At the DFT (PBEsol) level, TiRhPtIn in I4̄m2 shows an elastic tensor component C13 of 160.1 GPa, an elastic tensor component C33 of 311.4 GPa, an elastic tensor component C44 of 87.05 GPa, an isotropically averaged Drude plasma energy of 2.369 eV, a ħω_p,c of 3.293 eV and a product of resistivity and electron mean free path, averaged over directions of 32.28 10⁻¹⁶ Ω m².
According to DFT (PBEsol), AgAl₃As₂Se₂ in P4̄m2 has an elastic tensor component C13 of 54.01 GPa, an elastic tensor component C33 of 92.80 GPa, an elastic tensor component C44 of 29.07 GPa, a Poisson's ratio νH in the Hill approximation of 0.329, a longitudinal wave speed cL in a polycrystal of 4.791 km/s and an isotropic aggregate VS of 2.420 km/s.
According to DFT (PBEsol), Sr₂GaO₃H in I4mm has an elastic tensor component C13 of 65.21 GPa, an elastic tensor component C33 of 140.8 GPa, an elastic tensor component C44 of 50.07 GPa, a Poisson's ratio νH in the Hill approximation of 0.270, a longitudinal wave speed cL in a polycrystal of 5.786 km/s and an isotropic aggregate VS of 3.247 km/s.
At the DFT (PBEsol) level, TiGe₃C₄ in P3m1 shows an elastic tensor component C13 of 75.92 GPa, an elastic tensor component C33 of 382.7 GPa, an elastic tensor component C44 of 60.85 GPa, a Poisson's ratio νH in the Hill approximation of 0.267, a longitudinal wave speed cL in a polycrystal of 7.604 km/s and an isotropic aggregate VS of 4.289 km/s.
At the r2SCAN meta-GGA level, AgCu₂Ga in P6̄m2 shows an elastic tensor component C13 of 83.46 GPa, an elastic tensor component C33 of 207.3 GPa, an elastic tensor component C44 of 39.38 GPa, a Poisson's ratio νH in the Hill approximation of 0.338, a longitudinal wave speed cL in a polycrystal of 4.462 km/s and an isotropic aggregate VS of 2.209 km/s.
According to DFT (PBEsol), KLi₂P in R3̄m has an elastic tensor component C13 of 0.56 GPa, an elastic tensor component C33 of 35.97 GPa, an elastic tensor component C44 of 6.87 GPa, a Poisson's ratio νH in the Hill approximation of 0.205, a longitudinal wave speed cL in a polycrystal of 5.385 km/s and an isotropic aggregate VS of 3.278 km/s.
At the DFT (PBEsol) level, MgCd₄Se₅ in R3m shows an elastic tensor component C13 of 35.98 GPa, an elastic tensor component C33 of 79.84 GPa, an elastic tensor component C44 of 13.25 GPa, a Poisson's ratio νH in the Hill approximation of 0.364, a longitudinal wave speed cL in a polycrystal of 3.704 km/s and an isotropic aggregate VS of 1.715 km/s.
At the DFT (PBEsol) level, Rb2AlH5 in P4/mmm shows an elastic tensor component C13 of 11.59 GPa, an elastic tensor component C33 of 58.65 GPa, an elastic tensor component C44 of 18.96 GPa, a Poisson's ratio νH in the Hill approximation of 0.195, a longitudinal wave speed cL in a polycrystal of 4.084 km/s and an isotropic aggregate VS of 2.514 km/s.
At the HSE06 hybrid DFT level, InGaAl₂Sb₄ in I4̄ shows an elastic tensor component C13 of 37.96 GPa, an elastic tensor component C33 of 81.34 GPa, an elastic tensor component C44 of 38.78 GPa, a Poisson's ratio νH in the Hill approximation of 0.255, an empirical Vickers hardness estimate of 4.629 GPa and a longitudinal wave speed cL in a polycrystal of 4.348 km/s.
At the DFT (PBEsol) level, Fr₂CsH₃ in I4/mmm shows an elastic tensor component C13 of 1.63 GPa, an elastic tensor component C33 of 26.67 GPa, an elastic tensor component C44 of 5.34 GPa, a Poisson's ratio νH in the Hill approximation of 0.197, a longitudinal wave speed cL in a polycrystal of 1.981 km/s and an isotropic aggregate VS of 1.218 km/s.
At the WC level, SrPbSe₂ in P4/mmm shows an elastic tensor component C13 of 14.05 GPa, an elastic tensor component C33 of 123.8 GPa, an elastic tensor component C44 of 15.07 GPa, a Poisson's ratio νH in the Hill approximation of 0.270, a longitudinal wave speed cL in a polycrystal of 3.673 km/s and an isotropic aggregate VS of 2.062 km/s.
According to r2SCAN meta-GGA, trigonal BaSi2 in P-3m1 (at 0.5 GPa) has an elastic tensor component C13 of 30.36 GPa, an elastic tensor component C33 of 87.12 GPa, an elastic tensor component C44 of 52.63 GPa, a Poisson's ratio νH in the Hill approximation of 0.206, a longitudinal wave speed cL in a polycrystal of 5.175 km/s and an isotropic aggregate VS of 3.150 km/s. When BaSi2 (Pnma) at ambient pressure is measured, the longitudinal speed of sound is 4.1 km/s (measured sound velocity).
At the DFT (PBEsol) level, Mo₂ZnC in P6̄m2 shows an elastic tensor component C13 of 113.0 GPa, an elastic tensor component C33 of 384.2 GPa, an elastic tensor component C44 of 133.8 GPa, an isotropically averaged Drude plasma energy of 3.600 eV, an intraband plasma frequency ωp (E ∥ ab) of 4.030 eV and a ħω_p,c of 2.528 eV.
According to HSE06 hybrid DFT, MgPt₂Al in P4/mmm has an elastic tensor component C13 of 123.3 GPa, an elastic tensor component C33 of 228.1 GPa, an elastic tensor component C44 of 81.63 GPa, a Poisson's ratio νH in the Hill approximation of 0.303, a longitudinal wave speed cL in a polycrystal of 4.541 km/s and an isotropic aggregate VS of 2.415 km/s.
At the HSE06 hybrid DFT level, ZrPtPd₂ in P4/mmm shows an elastic tensor component C13 of 144.1 GPa, an elastic tensor component C33 of 311.5 GPa, an elastic tensor component C44 of 104.9 GPa, a Poisson's ratio νH in the Hill approximation of 0.297, a longitudinal wave speed cL in a polycrystal of 5.062 km/s and an isotropic aggregate VS of 2.720 km/s.
According to DFT (PBEsol), BaSrIrGa in R3m has an elastic tensor component C13 of 9.05 GPa, an elastic tensor component C33 of 22.22 GPa, an elastic tensor component C44 of 3.05 GPa, an isotropically averaged Drude plasma energy of 2.025 eV, an intraband plasma frequency ωp (E ∥ ab) of 2.059 eV and a product of resistivity and electron mean free path, averaged over directions of 36.52 10⁻¹⁶ Ω m².
According to DFT (PBEsol), Ca₂OS in R3̄m has an elastic tensor component C13 of 46.93 GPa, an elastic tensor component C33 of 149.3 GPa, an elastic tensor component C44 of 59.66 GPa, a Poisson's ratio νH in the Hill approximation of 0.244, a longitudinal wave speed cL in a polycrystal of 6.954 km/s and an isotropic aggregate VS of 4.045 km/s.
At the DFT (PBEsol) level, ZrPtAg in I4mm shows an elastic tensor component C13 of 112.2 GPa, an elastic tensor component C33 of 269.8 GPa, an elastic tensor component C44 of 68.19 GPa and a Poisson's ratio νH in the Hill approximation of 0.335.
At the DFT (PBEsol) level, AuNi2In in I-4m2 shows an elastic tensor component C13 of 143.9 GPa, an elastic tensor component C33 of 223.3 GPa, an elastic tensor component C44 of 53.25 GPa, an isotropically averaged Drude plasma energy of 5.214 eV, an intraband plasma frequency ωp (E ∥ ab) of 4.642 eV and a ħω_p,c of 6.201 eV.
According to DFT (PBEsol), NiCu2In in P4/mmm has an elastic tensor component C13 of 122.8 GPa, an elastic tensor component C33 of 192.3 GPa, an elastic tensor component C44 of 70.60 GPa, an isotropically averaged Drude plasma energy of 6.590 eV, an intraband plasma frequency ωp (E ∥ ab) of 6.971 eV and a ħω_p,c of 5.751 eV.
At the DFT-LDA level, KAsS2 in P-3m1 shows an elastic tensor component C13 of 33.23 GPa, an elastic tensor component C33 of 100.3 GPa, an elastic tensor component C44 of 31.98 GPa, a Poisson's ratio νH in the Hill approximation of 0.258, a longitudinal wave speed cL in a polycrystal of 5.354 km/s and an isotropic aggregate VS of 3.055 km/s.
At the DFT (PBEsol) level, SrPbSeO₆ in P312 shows an elastic tensor component C13 of 48.18 GPa, an elastic tensor component C33 of 99.46 GPa, an elastic tensor component C44 of 36.41 GPa, a Poisson's ratio νH in the Hill approximation of 0.309, a longitudinal wave speed cL in a polycrystal of 4.869 km/s and an isotropic aggregate VS of 2.558 km/s.
At the HSE06 hybrid DFT level, TaNiCu₂ in P4mm shows an elastic tensor component C13 of 150.5 GPa, an elastic tensor component C33 of 178.5 GPa, an elastic tensor component C44 of 101.7 GPa, a Poisson's ratio νH in the Hill approximation of 0.382, a longitudinal wave speed cL in a polycrystal of 4.348 km/s and an isotropic aggregate VS of 1.898 km/s.
According to DFT (PBEsol), EuMn₂Bi₂ in P3̄m1 (remark: not the ground state) has an elastic tensor component C13 of 30.08 GPa, an elastic tensor component C33 of 59.77 GPa, an elastic tensor component C44 of 7.56 GPa, a largest on-site spin moment of 6.887 μ_B, a Poisson's ratio νH in the Hill approximation of 0.380 and a longitudinal wave speed cL in a polycrystal of 2.452 km/s.